| Crystal | Symmetry | Case | Theory | Remark | Result | lab value |
|---|---|---|---|---|---|---|
| ordered NaCl<sub>0.5</sub>Br<sub>0.5</sub> | P4/mmm, tetragonal | - | r²SCANh | - | calculated smallest direct gap 6.125 eV | - |
| Zn2SnSiN4 | I-4 | -1% biaxial strain in the (001) plane | DD-RSH-CAM | - | calculated smallest direct gap 3.396 eV | - |
| tin platinum sulfide (SnPtS<sub>4</sub>) | P-3m1, trigonal | at 2 GPa | AK13 | - | calculated smallest direct gap 1.883 eV | - |
| kesterite-type CZTS | - | +1% uniaxial strain along [001] | GW (G0W0 from r²SCAN) | - | calculated smallest direct gap 0.854 eV | - |
| Be<sub>3</sub>Cd<sub>3</sub>Se<sub>5</sub>Te | P3m1, trigonal | - | evGW0@r²SCAN | - | calculated smallest direct gap 2.281 eV | - |
| FeAsTe | P21/c | - | N12 | - | calculated smallest direct gap 0.804 eV | - |
| beryllium telluride | F-43m, cubic | +2.25% shear strain between [110] and [001] | r²SCAN0 | - | calculated smallest direct gap 5.147 eV | unstrained BeTe (F-43m): smallest direct gap = 4.1 eV (298 K) |
| ScAs3Se4Te2 | Cm | on the lattice of ScSb3Se4Te2 | HSEsol+SOC | - | calculated smallest direct gap 0.764 eV | - |
| ordered Ba<sub>0.5</sub>Sr<sub>0.5</sub>F<sub>2</sub> | P4/mmm, tetragonal | - | PBEsol | - | calculated smallest direct gap 6.761 eV | - |
| ordered Mg<sub>0.5</sub>Cd<sub>0.5</sub>S<sub>0.5</sub>Se<sub>0.5</sub> | P3m1, trigonal | +2% biaxial strain in the (0001) plane | HSE06 | - | calculated smallest direct gap 2.303 eV | - |
| TlYGeI<sub>6</sub> | P312, trigonal | - | LDA | - | calculated smallest direct gap 2.655 eV | - |
| InAgSSe | I2<sub>1</sub>2<sub>1</sub>2<sub>1</sub>, orthorhombic | - | CAM-B3LYP | - | calculated smallest direct gap 3.694 eV | - |
| C<sub>5</sub>Sb<sub>4</sub> | R3c, rhombohedral | - | r²SCAN+D3(BJ) | doubtful: the gap is so narrow that the bands may be crossed or inverted | calculated smallest direct gap 0.356 eV | - |
| ordered Hf<sub>0.5</sub>Zr<sub>0.5</sub>SSe | Cm, monoclinic | +1% uniaxial strain along [010] | MN12-SX | - | calculated smallest direct gap 1.585 eV | - |
| ordered In<sub>0.8</sub>Al<sub>0.2</sub>P<sub>0.2</sub>As<sub>0.8</sub> | I-4m2, tetragonal | - | LDA | doubtful: the gap is so narrow that the bands may be crossed or inverted | calculated smallest direct gap 0.032 eV | - |
| lithium platinate | C2/m, monoclinic | +1.5% uniaxial strain along [100] | PBEsol | - | calculated smallest direct gap 2.001 eV | unstrained Li2PtO3 (C2/m): band gap = 2.3 eV (UV-visible reflectance) |
| hexagonal La2O3 | P-3m1 | +2% uniaxial strain along [1-100] | PBEsol | - | calculated smallest direct gap 3.888 eV | La2O3 (C-form, Ia-3): optical gap = 5.6 eV (film, onset of strong absorption, UV absorption edge) |
| zinc-blende aluminum arsenide | F-43m, cubic | -0.75% biaxial strain in the (001) plane | r²SCAN | - | calculated smallest direct gap 2.678 eV | unstrained AlAs (F-43m): smallest direct gap = 3.1 eV |
| beryllium mercury telluride (Be<sub>3</sub>HgTe<sub>4</sub>) | P-43m, cubic | -3% biaxial strain in the (110) plane | HSE06 | - | calculated smallest direct gap 1.526 eV | - |
| RbBiSeTe | R3m | - | MN12-L | - | calculated smallest direct gap 1.526 eV | - |
| cesium rubidium selenide (CsRbSe) | F-43m, cubic | - | RS-DDH | - | calculated smallest direct gap 3.950 eV | - |
| lithium rhodium selenide (LiRhSe<sub>2</sub>) | R-3m, rhombohedral | - | HSEsol | - | calculated smallest direct gap 1.800 eV; median energy of the optical transitions 3.555 eV | - |
| β-tellurium trioxide | - | -2% biaxial strain in the (0001) plane | HSE06 | - | calculated smallest direct gap 3.117 eV; energy relative to the unstrained cell 5.204 meV/atom; mean in-plane stress, positive in tension -3.264 GPa | - |
| AgInTe2 | I-42m | -1% biaxial strain in the (110) plane | evGW0@r²SCAN | - | calculated smallest direct gap 1.916 eV | unstrained AgInTe2 (I-42d): smallest direct gap = 1.12 eV (300 K, absorption) |